Computed values

Q: What does DFT (PBEsol) give for CsCl-type RbI (space group Pm-3m)?
A: The lattice constant a is 4.352 Å.

Task: estimate the DFT (PBE) result for C substituting for N (CN) (site 4 of 4) in lead hafnium nitride (Pb3Hf3N8) (space group #44) (1 out of 16).
Answer: lattice constant a 6.625 Å, lattice constant b 6.588 Å, lattice constant c 9.568 Å, mean distance from the doped site to its 4 nearest neighbours 2.327 Å and change in volume per atom 1.053 %

Q: What does DFT (PBEsol) give for Si substituting for Al (SiAl) (site 2 of 2) in scandium gallium aluminum nitride (ScGaAl2N4) (space group #6) (1 out of 8)?
A: The lattice constant a is 5.130 Å, the lattice constant b is 3.206 Å, the lattice constant c is 5.605 Å, the mean distance from the doped site to its 4 nearest neighbours is 1.784 Å and the change in volume per atom is -0.367 %.

Task: estimate the r2SCAN meta-GGA result for vanadium boride (V3B2) (space group #127).
Answer: lattice constant a 5.706 Å, lattice constant c 3.011 Å, density 5.911 g/cm³, mean distance to the nearest neighbour 2.083 Å and shortest distance between two atoms 1.787 Å
In experiments on V3B2 (P4/mbm), a = 5.746, c = 3.032 Å and the density is 5.75 g/cm³ (tetragonal, theoretical density).

Q: What does DFT (PBEsol) give for Al substituting for Si (AlSi) (site 3 of 3) in Ge5Si3 (space group #8) (1 out of 12)?
A: The lattice constant a is 13.14 Å, the lattice constant b is 3.956 Å, the lattice constant c is 6.859 Å, the mean distance from the doped site to its 4 nearest neighbours is 2.460 Å and the change in volume per atom is 0.672 %.

Task: estimate the DFT (PBEsol) result for Nb3Al5 (space group Pmmm).
Answer: lattice constant a 3.832 Å, lattice constant b 4.037 Å and lattice constant c 8.294 Å

Task: estimate the r2SCAN meta-GGA result for As substituting for S (AsS) (site 1 of 5) in Zn6S5Se (space group #156) (with 6.67% arsenic).
Answer: lattice constant a 3.835 Å, lattice constant c 19.05 Å, mean distance from the doped site to its 4 nearest neighbours 2.388 Å and change in volume per atom 0.697 %

Task: estimate the PBE+D3(BJ) result for P substituting for S (PS) (next to 3 Ta) in TaMoS2Se2 (space group #156) (1 out of 8).
Answer: lattice constant a 3.293 Å, lattice constant c 12.28 Å, mean distance from the doped site to its 3 nearest neighbours 2.442 Å and change in volume per atom -0.124 %

Task: estimate the DFT (PBE) result for iron cobalt indium antimonide (Fe2Co4InSb) (space group #166).
Answer: lattice constant a 4.245 Å and lattice constant c 20.75 Å

Task: estimate the DFT (PBEsol) result for Al substituting for Sn (site 2 of 2) in SnSi4 (space group Cm) (1 in 6).
Answer: lattice constant a 6.861 Å, lattice constant b 3.968 Å, lattice constant c 16.56 Å, mean distance from the doped site to its 4 nearest neighbours 2.418 Å and change in volume per atom -1.341 %

Q: What does DFT (PBE) give for LaB4C2 (space group #38)?
A: The lattice constant a is 3.964 Å, the lattice constant b is 6.003 Å and the lattice constant c is 5.675 Å.

Task: estimate the DFT (PBE) result for Pb substituting for Ga (PbGa) in zincblende gallium(III) phosphide (space group #216) (1 out of 16).
Answer: lattice constant a 5.559 Å, mean distance from the doped site to its 4 nearest neighbours 2.683 Å and change in volume per atom 2.970 %

Task: estimate the r2SCAN meta-GGA result for In substituting for Al in Y2AlSi2 (space group Immm) (14.3% In).
Answer: lattice constant a 4.096 Å, lattice constant b 5.745 Å, lattice constant c 8.741 Å, mean distance from the doped site to its 4 nearest neighbours 2.734 Å and change in volume per atom 1.129 %

Task: estimate the r2SCAN meta-GGA result for intermetallic La2Zn17 (space group #166).
Answer: lattice constant a 9.023 Å and lattice constant c 13.16 Å
In experiments on it, a = 9.132, c = 13.334 Å (diffraction).

Task: estimate the DFT (PBEsol) result for manganese cobalt nickel phosphide (Mn2CoNiP2) (space group #31).
Answer: lattice constant a 3.413 Å, lattice constant b 5.774 Å, lattice constant c 6.622 Å, density 7.365 g/cm³, mean distance to the nearest neighbour 2.219 Å and shortest distance between two atoms 2.155 Å

Q: What does DFT (PBE) give for calcium aluminum silicide (CaAl2Si2) (space group #164)?
A: The lattice constant a is 4.162 Å and the lattice constant c is 7.089 Å.
Experimentally, it has a = 4.137, c = 7.131 Å (trigonal CaAl2Si2-type, 298 K, single crystal X-ray diffraction).